Computed values

With HISS, we obtain for the monoclinic Pt3Si (1 1 0) surface (4.5 Å thick layer) (remark: doubtful: it includes the strain energy of another functional's geometry) a surface energy γ of 1.60 J/m2.
Calculations on the neutral V(Al) defect (site 2 of 3) in Sr2Zn3InAl4 (No. 115) (30-atom cell, chemical potentials of the pure elements) with MACE-MPA-0 (machine-learned potential) yield a defect formation energy of 1.20 eV.
Calculations on the neutral Co(Se) defect in Co3C2Se2O10 (No. 12) (34-atom simulation cell) with AM05 (remark: doubtful: the moment doesn't fit the electron count, so bands are partly filled on this k-mesh) yield a total magnetic moment per cell of 18.5 μB and a maximum local spin moment of 2.606 μB.
Calculations on a (110) film of Cs2RbScF6 (about 13 Å thick (on the ordered crystal's own axes), with Cl for the outermost F) with DFT-LDA yield a valence band maximum below the vacuum level of 5.98 eV.
Calculations on Cu2ZnGeS4 (copper zinc germanium sulfide) (No. 5) with PET-OMAD-S (machine-learned potential) yield a volume of 18.2 A^3/atom.
With r2SCAN meta-GGA, we obtain for the Ga(Si) defect in Ge5Si (No. 157) (1/6 substitution) an a-axis length of 6.874 Å, a c of 6.552 Å, a mean dopant–neighbour distance over the 4 closest atoms of 2.428 Å and a relative variation of the volume per atom of 0.338 %.
With vdW-DF3-opt1, we obtain for ZrNiGe2 (No. 129) a density of states N(E) averaged over approximately E_F ± 0.4 eV of 0.650 states/eV per atom.
With HSE06 hybrid DFT, we obtain for the neutral Sr(i) defect in SrNiTeO6 (No. 149) (27-atom cell, chemical potentials of the pure elements) (remark: doubtful: it includes the strain energy of another functional's geometry) a defect formation energy of -3.49 eV.
Calculations on the neutral F(i) defect in ordered Mg0.5Zn0.5O (No. 10) (32-atom simulation cell) with HSE06 hybrid DFT (remark: doubtful) yield a calculated largest energy gap near the Fermi level of 1.526 eV, a total magnetic moment per cell of 0.000 μB and a maximum local spin moment of 0.000 μB. Experimentally, Mg0.5Zn0.5O (alloy, P63mc) has a band gap of 4.5 eV (film).
With r2SCAN+SOC, we obtain for the MgZn2-type ScTc2 (10-10) surface (4.5 Å thick layer) a workfunction of 3.70 eV.
Calculations on Ti3Pd4 (I4/mmm) with GGA-PBEsol yield a volume of 15.2 A^3/atom.
With HSE06 hybrid DFT, we obtain for TiCu5 (No. 216) a VRH Poisson's ratio of 0.304, a polycrystalline longitudinal elastic wave velocity v_l of 5.262 km/s, a polycrystalline shear wave velocity of 2.792 km/s and a θ_D from elastic constants of 396.6 K.
Calculations on MgPb2S2Se (No. 139) with DD-RSH-CAM yield a calculated largest energy gap near the Fermi level of 1.567 eV and a calculated occupied-unoccupied gap of 1.567 eV.
Calculations on the neutral V(Ge) defect (next to 2 Ge, 2 Mo, 3 Si and 3 W) in W2MoGe3Si3 (No. 8) (27-atom cell, chemical potentials of the pure elements) with r2SCAN+rVV10 (remark: doubtful: it includes the strain energy of another functional's geometry) yield a defect formation energy of 2.00 eV.
Calculations on a (10-10) surface slab of Mo2Zn (thickness ≈ 12 Å, indexed as {211} in the underlying cubic cell, W substituted for the outermost Mo) with MGGAC yield a calculated electronic band gap of 0.00 eV.
Calculations on Y2ZnAl3 (No. 69) with GGA-PBEsol yield a density of states N(E) averaged over approximately E_F ± 0.4 eV of 0.519 states/eV per atom.